First-principles data

With WC, we obtain for a neutral tungsten vacancy defect in WMoRh2 (Pmm2, #25) (32 atoms per supercell, pure elements as reference) (remark: doubtful: it includes the strain energy of another functional's geometry) a formation energy of 3.15 eV.
With SCAN, we obtain for chromium at the tin position in rock salt SnTe (Fm-3m, #225) (1 of 16 replaced) (remark: doubtful: it includes the strain energy of another functional's geometry) a substitution energy of 0.18 eV.
Calculations on arsenic at the sulfur position (site 2 of 3) in Cd6S5Se (P1, #1) (1 of 15 replaced) with r2SCAN yield a net spin moment of the cell of 1 μB and a largest spin moment on one atom of 0.368 μB.
As measured, undoped CdGeP2 (I-42d) has a band gap of 1.72 eV. Calculations on vanadium at the germanium position in CdGeP2 chalcopyrite (1 of 8 replaced) with r2SCAN+D3(BJ)-ATM yield a computed widest gap near the Fermi level of 0.292 eV and a computed gap between filled and empty levels of 0.292 eV.
With HSE06, we obtain for Hf6MnP2 (P-62m) (remark: doubtful: it includes the strain energy of another functional's geometry) a formation energy of -0.60 eV per atom.
With PBEsol+DMFT, we obtain for a (100)-oriented Mg3La2Co2 surface (C2/m, #12) (film thickness 5.0 Å) a largest lasting moment of a d shell in the paramagnet of 0.280 μB, a largest instantaneous moment of a d shell of 1.449 μB and a mass enhancement of the quasiparticles of 1.318.
With HSE06, we obtain for BaRu2O8 (C2/m) (remark: doubtful: it includes the strain energy of another functional's geometry) a formation energy of -1.04 eV per atom.
Calculations on a neutral tantalum vacancy defect in Ta2PdC (R-3m, #166) (periodic cell with 28 atoms) with r2SCAN yield a density of states within about 0.4 eV of the Fermi level of 0.495 states/eV per atom.
With MACE-MPA-0 (machine-learned potential), we obtain for a (010)-oriented CoNi2Se4 surface (C2/m, #12) (film thickness 9.0 Å) a surface energy of 0.48 J/m².
With HSE06, we obtain for a (110)-oriented LiLuNiGe surface (F-43m, #216) (film thickness 8.7 Å) a computed band gap of 0.00 eV.
With rVV10, we obtain for a sheet of SbTeCl (P3m1) (1 layer) a mean electron effective mass of 0.15 electron masses.
Calculations on the (110) surface of NbPdGa (I4mm) (10.2 Å film) with HISS yield a computed band gap of 0.00 eV.
Calculations on the (11-20) surface of Ba2AuO2I (R-3m) (6.5 Å film) with r2SCAN yield an ionization potential of 3.82 eV.
Calculations on scandium at the zirconium position in a sheet of Hf2ZrS4Se2 (1 of 4 replaced) with r2SCAN (remark: doubtful) yield a substitution energy of 0.52 eV.
With HSE12s, we obtain for Zr8Zn3CdO2 (P1) a computed band gap of 0.00 eV.
With PBEsol, we obtain for Rb2KAs (P63/mmc, #194) (remark: without LO-TO splitting) a highest zone-center phonon frequency of 127 cm⁻¹.
Calculations on the (111) surface of YbPb3 (Pm-3m) (11.1 Å film) with PBEsol yield a work function of 3.70 eV.
Calculations on RhTeBr (C2/m, #12) with rVV10 yield a hole mass (harmonic mean over directions) of 0.727 m_e, a shear modulus (Hill average) of 18.32 GPa, a Young's modulus (Hill average) of 47.28 GPa and a Poisson's ratio (Hill average) of 0.290.
With r2SCAN+rVV10, we obtain for NaZr2VF11 (C2/m, #12) a largest spin moment on one atom of 2.385 μB.
With r2SCAN+SOC, we obtain for the (100) surface of Nb5In2 (C2/m) (14.9 Å film) (remark: doubtful: it includes the strain energy of another functional's geometry) a surface energy of 2.02 J/m².
Calculations on a neutral lanthanum vacancy defect (13-fold site) in La3ZnO (Imma, #74) (30 atoms per supercell, pure elements as reference) with HSE06 (remark: doubtful: it includes the strain energy of another functional's geometry) yield a formation energy of 1.21 eV.
With HSE06, we obtain for the (110) surface of Ga2GeTe (I-42d) (12.6 Å film) a computed band gap of 1.12 eV.
Calculations on InGa3NAs3 (Pm) with r2SCAN+rVV10 yield a density of states within about 0.4 eV of the Fermi level of 0.043 states/eV per atom.
With BEEF-vdW, we obtain for Cd substituting for Zn in RuZn4 (I4/m) (1 in 20) a density of states within about 0.4 eV of the Fermi level of 0.390 states/eV per atom.
Calculations on a neutral copper-on-palladium antisite in PdCuAl2 (P4/mmm, #123) (32 atoms per supercell, pure elements as reference) with PBEsol yield a formation energy of 1.50 eV.
In experiments on bulk FeNb2O6 (columbite, Pbcn), the band gap is 2.08 eV (Fe2+ to Nb5+ charge transfer). Calculations on a (001)-oriented FeNb2O6 surface (C2/m, #12) (film thickness 17.9 Å) with HISS yield a computed band gap of 4.19 eV.
With HSE06, we obtain for a (100)-oriented Ag7Cu2 surface (C2/m, #12) (film thickness 8.6 Å) a computed band gap of 0.00 eV.
Calculations on a (001)-oriented Hf2CrN3 surface (Immm, #71) (film thickness 13.8 Å) with PBEsol yield a net magnetic moment of 0.47 μB per atom.
Calculations on a (010)-oriented LaGa3 surface (C2/m, #12) (film thickness 10.6 Å) with HSEsol yield a density of states within about 0.2 eV of the Fermi level of 0.305 states/eV per atom.
Calculations on Hf4O (Fdd2, #43) with PBEsol (remark: without LO-TO splitting) yield a highest zone-center phonon frequency of 461 cm⁻¹.
Calculations on MgCN2 (Pnma, #62) with TASK yield a computed smallest direct gap of 5.870 eV.
With PBEsol, we obtain for a neutral rubidium vacancy defect in RbNaMg2P2 (P4mm, #99) (24 atoms per supercell, pure elements as reference) a formation energy of 2.20 eV.